crystal & space group & case & method & remark & calculated band gap [eV] & experiment \\
\hline
NbLa₃O₇ & Cmcm, #63 & - & GW (G0W0 from r²SCAN) & - & 4.6 & NbLa3O7 (phase not stated): band gap 3.9 eV (powder) \\
orthorhombic SnSe & Pnma, #62 & - & HSE06 & - & 1.1 & band gap 0.9 eV (orthorhombic GeS type) \\
ZnMg₅Se₃Te₃ & P3m1, #156 & -0.75% (112̄0) biaxial strain & HSE06 & - & 2.5 & - \\
MnLa₂ZnO₆ & R3̄, #148 & - & PBEsol & - & 1.8 & - \\
Sc₂Si₄O₁₁ & P1̄, #2 & +1.6% uniaxial deformation along [100], cell otherwise fixed & GW (G0W0 from HSE06) & - & 7.7 & - \\
CaIn & Pm-3m & - & HSE06 & - & 0.0 & - \\
ordered In₀.₂₅Ga₀.₇₅As₀.₇₅Sb₀.₂₅ & P3m1, #156 & - & r²SCAN0 & doubtful & 0.8 & - \\
Nb2As2P & Cm & on the lattice of Mo2As2P & r2SCAN & - & 0.0 & - \\
U₂PN₂ & I4/mmm, #139 & - & HSE06 & - & 0.0 & - \\
ordered Ba₀.₅Sr₁.₅Pb₂Bi₂S & Amm2, #38 & at the lattice parameters of BaSr₃Ca₄Bi₄S₂ & HSE06 & - & 0.2 & - \\
VTiW₂O₈ & Cmmm, #65 & - & HSE06 & not the ground state & 0.0 & - \\
Cd4MgHgBe2Te8 & Imm2 & - & HSE06 & - & 1.7 & - \\
CoZrGe & Pnma, #62 & (001) biaxial strain, ε∥ = +1%, ε⊥ = 0 & PBEsol & - & 0.0 & - \\
SnHf₂Se₆ & C2/m, #12 & [010], [100] shear strain component = +1.8% & B3PW91 & - & 1.3 & - \\
GaCdAg₆ & P4/mmm, #123 & - & HISS & - & 0.0 & - \\
CaN6 & Fddd & -3.6% biaxial strain in the (100) plane, other dimensions held & HSE06 & - & 4.7 & - \\
Al₄CoNb₂ & Cm, #8 & nonmagnetic calculation & r²SCAN+rVV10 & - & 0.0 & - \\
RuV₅Ge₂ & P4̄m2, #115 & -0.8% uniaxial deformation along [100] & HSE06 & - & 0.0 & - \\
PtSnTiS₆ & Cm, #8 & - & HSE06 & - & 1.7 & - \\
ZnBa₂AsSb & Cmc2₁, #36 & at the lattice parameters of Sr₂ZnAsSb & r²SCAN-L & - & 0.3 & - \\
LiCd2ScTe4 & I-42m & - & r2SCAN & - & 2.0 & - \\
Bi₂Ca₂SrBaO & I4mm, #107 & - & DSH & - & 1.2 & - \\
MgZn2SeTe2 & Immm & - & MVS & - & 0.0 & - \\
Cr₂PbSrO₈ & I4̄m2, #119 & at the lattice parameters of SrCaCr₂O₈ & WC & - & 2.4 & - \\
PdO₂F₅ & P1, #1 & at a pressure of 0.5 GPa & PBEsol+DMFT & - & 0.0 & - \\
In₂Zr₆N & P4/mmm, #123 & - & WC & - & 0.0 & - \\
YS2 & P42/mnm & - & PBEsol & - & 0.0 & - \\
cubic GaMn₃ & Fm3̄m, #225 & +2% (111) biaxial strain & r2SCAN & - & 0.0 & unstrained GaMn3 (tetragonal DO22, I4/mmm): band gap 0 eV (a metal, no gap) \\
Zr5In2Cd & I4/mmm & - & TM & - & 0.0 & - \\
MnMg₆As₂ & P6̄2m, #189 & P6̄2m chemical order, 42% hetero-pairs & PBEsol+DMFT & not the ground state & 0.0 & - \\
ZnGeF6 & P-31c & - & HSE06 & - & 7.1 & - \\
BiS₂ & C2/c, #15 & - & HSE06 & - & 1.1 & BiS2 (monoclinic high-pressure phase, C2/m): band gap 1.1 eV (powder, UV-Vis-NIR spectroscopy) \\